Computed values

With DFT-r2SCAN, we obtain for NaMn4O8 (C2/m) a volume of 12.4 Å³/atom. Calculations on orthorhombic cesium yttrium magnesium telluride CsYMgTe3 (Cmcm, #63) with r2SCAN+rVV10 yield a volume of 37.1 Å³/atom. Calculations on monoclinic CsKAu2 intermetallic (C2/c, #15) with DFT-r2SCAN yield a volume of 36.3 Å³/atom. Calculations on wurtzite-stannite Cu2MnSiS4 with r2SCAN+rVV10 yield a volume of 18.2 Å³/atom. Calculations on cubic barium zirconium rhenium oxide Ba2ZrReO6 (Fm-3m, #225) with DFT-r2SCAN yield a volume of 14.0 Å³/atom. With r2SCAN+U, we obtain for KFeMoF6 (Cm) a volume of 15.5 Å³/atom. Calculations on orthorhombic europium(II) sulfate (Cmcm, #63) with r2SCAN+rVV10 yield a volume of 14.2 Å³/atom. Calculations on BaSbO3 (C2/c) with DFT-r2SCAN yield a volume of 15.4 Å³/atom. Calculations on Ti2Fe2GeSi (Pmc21) with DFT-r2SCAN yield a volume of 13.8 Å³/atom. With r2SCAN+rVV10, we obtain for orthorhombic rubidium iron beryllium arsenide RbFeBeAs2 (Pmmn, #59) a volume of 21.4 Å³/atom. Calculations on rhombohedral LiSr(O2)3 (R-3, #148) with DFT-PBE yield a volume of 11.8 Å³/atom. With r2SCAN+rVV10, we obtain for Na2ZnSiS4 (I-4) a volume of 21.6 Å³/atom. Calculations on monoclinic GeBrCl (C2/m, #12) with rev-vdW-DF2 yield a volume of 28.4 Å³/atom. Calculations on MgMnTe2 (P4/nmm) with DFT-r2SCAN yield a volume of 28.7 Å³/atom. With DFT-r2SCAN, we obtain for GaTaO3 (R-3) a volume of 16.5 Å³/atom. Calculations on rhombohedral SrLaMgOsO6 (R3, #146) with DFT-r2SCAN yield a volume of 12.3 Å³/atom. Calculations on hexagonal Ta3V2Ge3B (P63/mcm, #193) with DFT-PBE yield a volume of 14.3 Å³/atom. With r2SCAN+U, we obtain for monoclinic barium neodymium iron oxide Ba2NdFeO5 (P21/m, #11) a volume of 17.2 Å³/atom. With DFT-r2SCAN, we obtain for tetragonal cesium sodium mercury telluride CsNaHgTe2 (I-4m2, #119) a volume of 36.6 Å³/atom. Calculations on orthorhombic Cs5TaS4Cl2 (Pmmn, #59) with DFT-HSE06 yield a volume of 41.3 Å³/atom. Calculations on trigonal SrAs2O6 (P-31m, #162) with DFT-r2SCAN yield a volume of 12.5 Å³/atom. With DFT-PBE, we obtain for GdC2 (P42/mnm) a volume of 16.0 Å³/atom. With DFT-r2SCAN, we obtain for trigonal Li6CaPb2 intermetallic (P-3m1, #164) a volume of 20.0 Å³/atom. With DFT-r2SCAN, we obtain for hexagonal yttrium nickel silicide Y2NiSi3 (P6/mmm, #191) a volume of 18.4 Å³/atom. Calculations on NaMg2CoH4 (I-42m) with DFT-PBE yield a volume of 10.5 Å³/atom. Calculations on rhombohedral cesium hexafluorophosphate (R-3, #148) with r2SCAN0 yield a volume of 15.9 Å³/atom. In the lab, Ga2O3 (C2/m) shows a volume of 10.44 Å³/atom (273 K, diffraction). With DFT-r2SCAN, we obtain for orthorhombic ε-gallium(III) oxide a volume of 10.2 Å³/atom. Experiment gives PdF4 (Fdd2) a volume of 12.57 Å³/atom (diffraction). With r2SCAN+rVV10, we obtain for tetragonal palladium tetrafluoride (I41md, #109) a volume of 12.2 Å³/atom. With r2SCAN+rVV10, we obtain for Ti2TaTc2 (I4mm) a volume of 15.4 Å³/atom. With DFT-PBE, we obtain for tetragonal calcium iron oxide CaFe3O4 (P42/mmc, #131) a volume of 10.9 Å³/atom. Calculations on monoclinic Ba4Ir5Cd intermetallic (C2/m, #12) with DFT-r2SCAN yield a volume of 25.5 Å³/atom. With r2SCAN+rVV10, we obtain for Li2BaSb2 (I4/mmm) a volume of 26.8 Å³/atom.